WC run on cubic BP, under uniaxial strain of +2% in the [110] direction, other dimensions fixed finished: energy relative to the unstrained cell = 5.180 meV/atom, uniaxial stress, positive in tension = 7.590 GPa
HSE run on Co6Cr3GaIn2 (space group Immm, orthorhombic) finished: net magnetic moment = 1.82 μB per atom
r²SCAN run on SSn4Te3 (space group R-3m, rhombohedral), fixed Pb4STe3 cell finished: mean distance to the nearest neighbour = 3.172 Å, mean distance from the Sn site to its 6 nearest neighbours = 3.198 Å
HSE run on I2SeSn3Te (space group Cm, monoclinic) finished: calculated band gap = 1.07 eV
EAM (force field) run on L12 Al3Zr (space group Pm-3m, cubic) finished: volume = 18.4 Å³ per atom [experiment: Al3Zr (I4/mmm): volume 17.26 Å³/atom (diffraction)]
optB88-vdW run on MoRh (space group P2/m, monoclinic), fixed NbRh cell finished: density of states within about 0.2 eV of the Fermi level = 0.840 states/eV per atom
DFT-LDA run on BaMg2Cu2 (space group I4/mmm) finished: density of states within about 0.2 eV of the Fermi level = 0.561 states/eV per atom
r²SCAN run on Sr2PbO4 (space group Pbam) finished: density = 6.754 g/cm³, mean distance to the nearest neighbour = 2.284 Å, lattice constant a = 6.169 Å, lattice constant b = 10.13 Å, lattice constant c = 3.513 Å, mean distance from the Pb site to its 6 nearest neighbours = 2.237 Å [experiment: a = 6.159, b = 10.078, c = 3.502 Å (orthorhombic Pbam, single crystal, single-crystal X-ray diffraction, on the paper's own axes)]
PET-OMat-S+D3(BJ) (machine-learned potential) run on Sb2Se2Te (space group R3m, rhombohedral), uniaxial [0001] strain of -2% finished: energy relative to the unstrained cell = 0.967 meV/atom, uniaxial stress, positive in tension = -0.547 GPa
r2SCAN+D3(BJ) run on RbCs2Bi (space group Fm-3m) finished: formation energy = -0.47 eV per atom
GGA-PBEsol run on AsHgSbSn (space group R3m, rhombohedral) finished: volume = 31.1 Å³ per atom
r2SCAN+D3(BJ)-ATM run on Al4As3BSb2 (space group R3m, rhombohedral) finished: formation energy = -0.13 eV per atom
r²SCAN run on AuNa3S2 (space group R-3c, rhombohedral) finished: lowest optical phonon at the zone centre (negative if imaginary) = 57.81 cm⁻¹, mean electronic relative permittivity = 3.995, long-wavelength refractive index (mean over directions) = 1.999, birefringence (extraordinary less ordinary index) = 0.392
r²SCAN run on Ge7Si (space group P-4m2, tetragonal) finished: lowest optical phonon at the zone centre (negative if imaginary) = 74.93 cm⁻¹
HSE run on Ag3Ti2 (space group C2/m, monoclinic) finished: volume = 17.5 Å³ per atom
PET-OMAD-S (machine-learned potential) run on RbTaF3 (space group Pm-3m), -0.75% biaxial strain in the (001) plane (remark: without LO-TO splitting) finished: highest zone-center phonon frequency = 470 cm⁻¹
r²SCAN run on wurtzite CdSe (space group P63mc, hexagonal), under biaxial strain of -1% in the (10-10) plane finished: energy relative to the unstrained cell = 1.445 meV/atom, mean in-plane stress, positive in tension = -0.684 GPa
HSEsol+SOC run on AsPdRh (space group F-43m, cubic) finished: density of states within about 0.2 eV of the Fermi level = 0.398 states/eV per atom, mean Fermi velocity = 5.671 10⁵ m/s
GGA-PBEsol run on HfO5Y2 (space group C2/c, monoclinic) finished: formation energy = -3.58 eV per atom
GGA-PBEsol run on CdNaPTe4 (space group I-4, tetragonal) (remark: doubtful) finished: mean electronic relative permittivity = 7.419, long-wavelength refractive index (mean over directions) = 2.724
SCAN+rVV10 run on AlCu2GaSe2Te2 (space group C2, monoclinic) finished: mean electron effective mass = 0.10 electron masses
DFT-LDA run on Ge2Pt5RuSi (space group Amm2, orthorhombic) finished: volume = 14.7 Å³ per atom
MACE-MPA-0 (machine-learned potential) run on LiTi3 (space group P4/mmm, tetragonal) (remark: without LO-TO splitting) finished: highest zone-center phonon frequency = 339 cm⁻¹
GGA-PBEsol run on Ni5PSi (space group P4/mmm, tetragonal) finished: density of states within about 0.2 eV of the Fermi level = 0.575 states/eV per atom, shear modulus (Hill average) = 88.52 GPa, Young's modulus (Hill average) = 235.1 GPa, elastic constant C11 = 335.2 GPa, elastic constant C12 = 157.3 GPa, elastic constant C13 = 187.2 GPa
HSE run on BaCu2O2 (space group I41/amd, tetragonal), shear strain of +2.25% between the [001] and [100] directions finished: calculated smallest direct gap = 2.575 eV
r²SCAN run on CdMgS2 (space group R3m, rhombohedral), uniaxial [0001] strain of +1% finished: mean transverse strain = -0.296 %
r²SCAN run on Sr2In3Sn (space group Cm) finished: electron-phonon coupling constant λ = 0.592, electrons' mean free path at 300 K = 4.261 nm
DFT-LDA run on CoCuRu2 (space group P4/mmm, tetragonal) finished: net magnetic moment = 0.16 μB per atom
HSE run on Al4AsP3 (space group R3m, rhombohedral), (0001) biaxial strain, ε_∥ = -1.5%, ε_⊥ = 0 finished: calculated smallest direct gap = 2.974 eV
PBEsol+DMFT run on PRhZr2 (space group Amm2, orthorhombic) finished: largest lasting moment of a d shell in the paramagnet = 0.056 μB, largest instantaneous moment of a d shell = 1.215 μB, mass enhancement of the quasiparticles = 1.025
HSE run on AuHf2Rh (space group P4/mmm, tetragonal), fixed Hf2RhZn cell finished: density of states within about 0.2 eV of the Fermi level = 0.689 states/eV per atom, mean Fermi velocity = 5.747 10⁵ m/s
r2SCANh run on antiperovskite HNa3Se finished: volume = 18.1 Å³ per atom